ThGeS (I4/mmm): calculated and measured properties

### Volume
| source | value | notes |
|---|---|---|
| GGA-PBE | 22.51 Å³/atom | calculated |
| r2SCAN+rVV10 | 22.27 Å³/atom | calculated |
| GGA-PBEsol | 21.66 Å³/atom | calculated |
| r²SCAN | 22.51 Å³/atom | calculated |
| PET-MAD-S 1.6 (machine-learned potential) | 22.43 Å³/atom | calculated |
| experiment | 22.18 Å³/atom | diffraction |

### Lattice constant a
| source | value | notes |
|---|---|---|
| GGA-PBEsol | 3.92 Å | calculated |
| experiment | 3.941 Å | diffraction |

### Lattice constant c
| source | value | notes |
|---|---|---|
| GGA-PBEsol | 16.91 Å | calculated |
| experiment | 17.14 Å | diffraction |